Task: estimate the DFT-PBEsol result for ZrRu6Si5 (space group Cmmm, No. 65) (remark: without LO-TO splitting).
Answer: highest phonon wavenumber at q = 0 (without LO–TO splitting) 439 cm⁻¹

Q: What does PET-OMat-S (machine-learned potential) give for Co2Pd2Fe (space group I4mm, No. 107)?
A: The elastic tensor component C44 is 87.45 GPa, the Poisson's ratio ν_H in the Hill approximation is 0.344, the longitudinal wave velocity of the polycrystalline aggregate is 4.998 km/s, the transverse wave speed c_T in a polycrystalline solid is 2.438 km/s and the Θ_D (elastic) is 347.1 K.

Task: estimate the N12 result for In3Al2Sb2As3 (space group Imm2).
Answer: heat of formation -0.11 eV/atom

Task: estimate the DFT (r2SCAN) result for Fe4Co2PdNi3 (space group Amm2).
Answer: magnetization M 1.75 Bohr magnetons per atom

Task: estimate the BLYP result for 1T-PdSe2 (space group P-3m1, No. 164) (1T-type starting structure, octahedral coordination) (remark: doubtful: it includes the strain energy of another functional's geometry).
Answer: ΔE relative to Pnnm -12.88 meV per atom

Q: What does hybrid DFT (HSE06) give for InPS2Se2 (space group P1, No. 1)?
A: The V/N is 27.4 A^3/atom.

Task: estimate the DFT (r2SCAN) result for pyrite-type PbO2 (space group Pa-3, No. 205) (under biaxial strain of -1% in the (001) plane).
Answer: ΔE vs. the undeformed cell 1.999 meV per atom and mean in-plane stress (negative in compression) -2.283 GPa

Q: What does SevenNet-0 (machine-learned potential) give for Rh3AgCu4 (space group Cm, No. 8)?
A: The Voigt–Reuss–Hill shear modulus is 38.73 GPa, the E_Hill is 107.4 GPa, the Poisson's ratio ν_H in the Hill approximation is 0.386, the longitudinal wave velocity of the polycrystalline aggregate is 4.526 km/s, the transverse wave speed c_T in a polycrystalline solid is 1.949 km/s and the Θ_D (elastic) is 274.3 K.

Q: What does PET-OMat-S (machine-learned potential) give for Ag7Pt2 (space group I4/mmm, No. 139)?
A: The Voigt–Reuss–Hill shear modulus is 32.03 GPa, the E_Hill is 87.78 GPa, the elastic tensor component C11 is 172.8 GPa, the elastic tensor component C12 is 68.92 GPa, the elastic tensor component C13 is 101.0 GPa and the elastic tensor component C33 is 128.8 GPa.

In the lab, PdTe (P63/mmc) shows a volume of 21.17 Å³/atom (diffraction).
Q: What does r2SCAN-L give for PdTe (space group F-43m, No. 216)?
A: The V/N is 27.4 A^3/atom.

Measurements on unstrained YTaN2O (alloy, Pnma) find a band gap of 2.1 eV (diffuse reflectance).
Task: estimate the hybrid DFT (HSE06) result for YTaN2O (space group Fmmm, No. 69) (constrained to the LaTaN2O lattice).
Answer: computed energy gap 1.86 eV

Task: estimate the DFT (r2SCAN) result for Sr3Ag2Zn2P4 (space group P-3m1, No. 164) (+2.4% equibiaxial strain in (10-10), other strain components zero).
Answer: electronic DOS in a window of about ±0.4 eV centered on the Fermi energy 0.058 states/eV per atom, ΔE vs. the undeformed cell 10.88 meV per atom and mean in-plane stress (negative in compression) 3.218 GPa

Q: What does DFT (LDA) give for Fe6BSi2 (space group P-62m)?
A: The magnetization M is 1.30 Bohr magnetons per atom.

Task: estimate the DFT (r2SCAN) result for Co3Au3Ag2 (space group Pm, No. 6).
Answer: V/N 15.6 A^3/atom

Q: What does DFT (r2SCAN) give for Au2In2Sb (space group P3m1, No. 156) (external pressure of 1 GPa)?
A: The V/N is 24.2 A^3/atom.

Task: estimate the MACE-MPA-0 (machine-learned potential) result for MnNiSe2O8 (space group P-3m1, No. 164) (remark: not the ground state).
Answer: V/N 13.6 A^3/atom

Q: What does DFT-PBEsol give for AgAlSTe (space group C2, No. 5) (atomic ordering with C2 symmetry)?
A: The heat of formation is -0.48 eV/atom.

Task: estimate the DFT (r2SCAN) result for YSc4Mn5 (space group P4/mmm).
Answer: magnetization M 1.42 Bohr magnetons per atom

Task: estimate the DFT (r2SCAN) result for In3AlP2Sb2 (space group Amm2, No. 38) (+2% [100] uniaxial strain).
Answer: cell parameter a 4.433 Å, unit cell dimension b 8.613 Å, c-axis length 12.15 Å, ρ 4.847 g/cm3, mean nearest-neighbour (NN) spacing 2.579 Å and minimum first-shell distance around P 2.439 Å

Q: What does TASK give for COS (space group R3m, No. 160) (under biaxial strain of +2% in the (10-10) plane) (remark: doubtful)?
A: The m_h* (harmonic average over directions) is 5.154 m_e.

Task: estimate the DFT (r2SCAN) result for InGe2Te3 (space group Immm, No. 71).
Answer: cell parameter a 4.287 Å, unit cell dimension b 6.011 Å, c-axis length 12.99 Å, ρ 6.379 g/cm3, mean nearest-neighbour (NN) spacing 2.979 Å and minimum first-shell distance around Ge 2.966 Å

Q: What does r2SCAN+rVV10 give for Pb6SSeTe4 (space group Cm, No. 8) (under biaxial strain of -3% in the (100) plane)?
A: The ΔE vs. the undeformed cell is 24.90 meV per atom and the mean in-plane stress (negative in compression) is -4.549 GPa.

Q: What does DFT-PBEsol give for KUF6 (space group R-3, No. 148)?
A: The Voigt–Reuss–Hill shear modulus is 5.83 GPa, the E_Hill is 14.99 GPa, the elastic tensor component C11 is 27.49 GPa, the elastic tensor component C12 is 12.99 GPa, the elastic tensor component C13 is 3.25 GPa and the elastic tensor component C33 is 17.13 GPa.

Q: What does DFT-PBEsol give for Ru4Pd4Ni (space group I4/mmm)?
A: The electronic DOS in a window of about ±0.2 eV centered on the Fermi energy is 1.428 states/eV per atom.